Computed values

trirutile Cr2TeO6 | HSE06 | calculated smallest direct gap 3.63 eV | ρ 5.85 g/cm3 | energy above the convex hull of competing phases -129 meV atom⁻¹
lanthanum yttrium oxide La3YO6 (space group Ibca) | PBE0 | calculated smallest direct gap 5.88 eV | ρ 5.75 g/cm3 | energy above the convex hull of competing phases 22 meV atom⁻¹
strontium cobalt ruthenium oxide Sr2CoRuO6 (space group C2/m) | r2SCAN | calculated smallest direct gap 0.52 eV
yttrium scandium nitride YSc5N6 (space group C2/m) | HSE06 | calculated smallest direct gap 1.85 eV | calculated band gap in the presence of spin-orbit coupling 0.94 eV
strontium scandium oxide Sr3Sc2O6 (space group I4/mmm) | HSE06 | calculated smallest direct gap 4.05 eV | calculated band gap in the presence of spin-orbit coupling 4.05 eV
Sr3(BO3)As (space group P6_3/mmc) | HSE06 | calculated smallest direct gap 2.96 eV
ThSiS4 (space group I-42d) | HSE06 | calculated smallest direct gap 3.19 eV | calculated band gap in the presence of spin-orbit coupling 3.09 eV
LiGeSeS (space group P-1) | HSE06 | calculated smallest direct gap 2.36 eV | calculated band gap in the presence of spin-orbit coupling 2.35 eV
Be4B6O13 (space group P3) | HSE06 | calculated smallest direct gap 7.94 eV | ρ 2.76 g/cm3 | energy above the convex hull of competing phases 107 meV atom⁻¹
La2MgGeO6 (space group R-3) | HSE06 | calculated smallest direct gap 6.23 eV | calculated band gap in the presence of spin-orbit coupling 6.10 eV | ρ 6.69 g/cm3 | energy above the convex hull of competing phases 3 meV atom⁻¹
Zn6Ga11Al3Ge6N26 (space group P3) | HSE06 | calculated smallest direct gap 2.87 eV | calculated band gap in the presence of spin-orbit coupling 2.87 eV
LiGaZrSn2Ta2O13 (space group C222_1) | HSE06 | calculated smallest direct gap 4.16 eV | calculated band gap in the presence of spin-orbit coupling 4.14 eV | ρ 7.22 g/cm3 | energy above the convex hull of competing phases 63 meV atom⁻¹
VSbO4 (space group P21/m) | r²SCAN+D4 | calculated smallest direct gap 2.58 eV
strontium niobium fluoride SrNb3F9 (space group P-1) | r2SCAN | calculated smallest direct gap 1.55 eV
LiGaGeO4 (space group R3) | HSE06 | calculated smallest direct gap 5.17 eV | calculated band gap in the presence of spin-orbit coupling 5.17 eV
Th2N2ClF (space group R-3m) | r²SCAN+rVV10 | calculated smallest direct gap 0.08 eV
Rb2CaH2F2 (space group I4/mmm) | HSE06 | calculated smallest direct gap 5.15 eV
ordered BaTe0.5S0.5 (space group R-3m) | HSE06 | calculated smallest direct gap 2.70 eV | calculated band gap in the presence of spin-orbit coupling 2.07 eV
KVO3 (space group Pbcn) | HSE06 | calculated smallest direct gap 4.80 eV; vs observed: KVO3 (Pbcm): band gap = 3.1 eV (powder, 295 K, diffuse reflectance)
magnesium gallium telluride MgGa2Te4 (space group R-3m) | HSE06+D3 | calculated smallest direct gap 0.80 eV | calculated band gap in the presence of spin-orbit coupling 0.50 eV | ρ 5.50 g/cm3 | energy above the convex hull of competing phases 24 meV atom⁻¹
CaMgS2 (space group P3m1) | HSE06 | calculated smallest direct gap 3.80 eV
rubidium gallium antimonide Rb3Ga10Sb7 (space group I4_1md) | HSE06 | calculated smallest direct gap 0.89 eV | calculated band gap in the presence of spin-orbit coupling 0.82 eV
Zn4PS2Br (space group I-42m) | HSE06 | calculated smallest direct gap 2.71 eV | calculated band gap in the presence of spin-orbit coupling 2.66 eV | ρ 4.17 g/cm3 | energy above the convex hull of competing phases 22 meV atom⁻¹
cesium copper chloride CsCuCl2 (space group I4/mcm) | HSE06 | calculated smallest direct gap 4.64 eV | calculated band gap in the presence of spin-orbit coupling 4.33 eV
B3As2P (space group Imm2) | HSE06 | calculated smallest direct gap 2.53 eV | calculated band gap in the presence of spin-orbit coupling 1.76 eV
CaNi2O5 (space group P-1) | r²SCAN+U+rVV10 | calculated smallest direct gap 1.58 eV
Al2SiS2 (space group R-3m) | HSE06 | calculated smallest direct gap 2.05 eV
Cs12Ag5BiCuTa5Te20Se4 (space group F222) | HSE06 | calculated smallest direct gap 1.01 eV | calculated band gap in the presence of spin-orbit coupling 0.93 eV
Se5S (space group C2) | HSE06 | calculated smallest direct gap 1.83 eV | calculated band gap in the presence of spin-orbit coupling 1.66 eV
AlSb (space group P63mc) | HSE06 | calculated smallest direct gap 1.81 eV | calculated band gap in the presence of spin-orbit coupling 1.50 eV; vs observed: AlSb (F-43m): smallest direct gap = 2.22 eV (300 K, optical), band gap = 1.58 eV (indirect)
Li4CdZnIn4Se4S6 (space group P2_1/m) | HSE06 | calculated smallest direct gap 2.39 eV
BeSiAs2 (space group P-4m2) | HSE06 | calculated smallest direct gap 1.59 eV